Computed values

Q: What does r²SCAN give for PoTi (space group P6_3/mmc, No. 194)?
A: The density is 8.958 g/cm³, the mean distance to the nearest neighbour is 2.924 Å, the lattice constant a is 3.727 Å, the lattice constant c is 7.917 Å and the mean distance from the Ti site to its 6 nearest neighbours is 2.924 Å.
Experimentally, it has a = 3.992, c = 6.569 Å.

Task: estimate the HSE06+D3 result for krypton (Kr) (space group Im-3m, No. 229).
Answer: density 2.514 g/cm³, mean distance to the nearest neighbour 4.159 Å, lattice constant a 4.802 Å and shortest distance from Kr to another atom 4.159 Å
As measured, Kr (solid, Fm-3m) has a density of 3000 kg/m³ (solid at low temperature).

Q: What does r²SCAN give for Ag2Mg2P4Sr3 (space group P-3m1, No. 164)?
A: The density is 4.211 g/cm³, the mean distance to the nearest neighbour is 2.741 Å, the lattice constant a is 4.361 Å, the lattice constant c is 15.59 Å and the mean distance from the P site to its first shell of neighbours is 2.580 Å.

Task: estimate the r²SCAN result for F6NbSr (space group Fm-3m, No. 225) (uniaxial strain ∥ [110]: -3.6%).
Answer: density 2.900 g/cm³, mean distance to the nearest neighbour 2.033 Å, shortest distance from F to its first shell of neighbours 1.979 Å, longest distance from F to its first shell of neighbours 1.982 Å and mean transverse strain 1.569 %

Task: estimate the GGA-PBEsol result for Ru2Sb3 (space group R-3c).
Answer: density 8.880 g/cm³, mean distance to the nearest neighbour 2.591 Å, lattice constant a 6.605 Å, lattice constant c 16.85 Å and mean distance from the Ru site to its 7 nearest neighbours 2.648 Å

Q: What does r²SCAN give for AuCdGa2 (space group Cmcm)?
A: The density is 9.824 g/cm³, the mean distance to the nearest neighbour is 2.676 Å, the lattice constant a is 4.068 Å, the lattice constant b is 9.450 Å, the lattice constant c is 7.894 Å and the mean distance from the Cd site to its 13 nearest neighbours is 3.113 Å.

Q: What does r²SCAN give for Ba2CoLiN (space group P4/mmm)?
A: The density is 4.852 g/cm³, the mean distance to the nearest neighbour is 2.563 Å, the lattice constant a is 5.856 Å, the lattice constant c is 3.537 Å and the mean distance from the Li site to its 10 nearest neighbours is 3.444 Å.

Task: estimate the HSE06 result for zinc-blende SiGe (space group F-43m).
Answer: density 3.922 g/cm³ and mean distance to the nearest neighbour 2.401 Å

Task: estimate the GGA-PBEsol result for CrFe5In2 (space group I4/mmm, No. 139).
Answer: density 8.823 g/cm³, mean distance to the nearest neighbour 2.487 Å, lattice constant a 4.251 Å and mean distance from the In site to its 14 nearest neighbours 2.841 Å

Q: What does HSE06 give for Na2HfCl4Br2 (space group C2/m)?
A: The density is 3.035 g/cm³, the mean distance to the nearest neighbour is 2.581 Å, the lattice constant a is 13.30 Å, the lattice constant b is 6.927 Å, the lattice constant c is 6.466 Å and the β of the conventional cell is 104.9 °.

Q: What does GGA-PBEsol give for Ba2HgO4Sr (space group P2/m, No. 10)?
A: The density is 6.928 g/cm³, the lattice constant a is 6.228 Å, the lattice constant c is 6.247 Å and the β of the conventional cell is 102.8 °.

Q: What does GGA-PBEsol give for Au4CaMg (space group F-43m, No. 216)?
A: The density is 11.99 g/cm³, the mean distance to the nearest neighbour is 2.907 Å, the lattice constant a is 7.786 Å and the mean distance from the Au site to its 6 nearest neighbours is 2.753 Å.